First-principles data

ZrTe [P-6m2] / rMS-RPBEl / average volume per atom: 23.9 Å³/atom [observed: volume = 23.68 Å³/atom (diffraction)]
zinc-blende GaN [F4̄3m], (110) plane strained biaxially by -1.2% / hybrid DFT (HSE06) / calculated direct gap Eg,dir: 3.114 eV [observed: unstrained GaN (zincblende, F-43m): band gap = 3.27 eV (direct)]
orthorhombic CdMg₂Te₃ [Cmc2₁] / SOGGA11-X / calculated direct gap Eg,dir: 4.311 eV
SbS2 [C2/m] / PET-MAD-S 1.6+D3(BJ) (machine-learned potential) / average volume per atom: 23.1 Å³/atom
cubic BaMgMoO₆Sr [F4̄3m] / DFT (PBEsol) / Debye temperature from elastic wave velocities: 536.8 K
tetragonal ordered Si₀.₅Ge₀.₂₅Sn₀.₂₅ [P4̄m2] / DFT (LDA) / heat of formation: 0.11 eV per atom
cubic OSr₃Zn [Pm3̄m] / r²SCAN-L / calculated band-gap energy: 0.00 eV
hexagonal ordered Sc₂Al₀.₅Ga₀.₅N [P6̄m2], in the Sc₄InGaN₂ lattice / DFT (LDA) / calculated band-gap energy: 0.00 eV
tetragonal AgBS₂ [I4̄2d], (001) plane strained biaxially by -2% / M06-HF / calculated band-gap energy: 7.92 eV
orthorhombic C₂N₂NbTi₃ [Cmmm] / optB88-vdW (remark: doubtful: it includes the strain energy of another functional's geometry) / heat of formation: -1.38 eV per atom
MoPt2-type Pt₂W, pressurized to 8 GPa / DFT (PBEsol) (remark: without LO-TO splitting) / highest optical phonon frequency at Γ: 199 cm^-1
orthorhombic BaO₆Sb₂ [Pbam] / PET-OMat-S+D3(BJ) (machine-learned potential) / VRH shear modulus G: 72.47 GPa / VRH Young's modulus: 182.3 GPa / VRH Poisson's ratio: 0.258 / polycrystalline P-wave velocity: 5.929 km/s / shear sound speed (polycrystalline): 3.386 km/s / Debye temperature from elastic wave velocities: 465.7 K
trigonal Hf₂N₂S [P3̄m1], [0001] axis strained by +2.25%, remaining dimensions unchanged / N12 / strain energy per atom: 5.431 meV/atom / axial stress under uniaxial loading (tensile positive): 6.039 GPa
tetragonal Ta₃W [P4/mmm] / OFR2 / electronic density of states near the Fermi level (within about 0.2 eV): 1.060 states/eV per atom / mean Fermi velocity ⟨vF⟩: 5.761 10⁵ m/s
Ru4PtAl5 [P4/mmm] / DFT (PBEsol) / elastic stiffness c33: 347.0 GPa / elastic stiffness c44: 120.2 GPa / VRH Poisson's ratio: 0.295 / polycrystalline P-wave velocity: 6.230 km/s / shear sound speed (polycrystalline): 3.359 km/s / Debye temperature from elastic wave velocities: 470.6 K
rhombohedral ordered Ge₀.₅Si₀.₅C [R3m], -0.5% uniaxial strain parallel to [0001] / hybrid DFT (HSE06) / calculated direct gap Eg,dir: 2.968 eV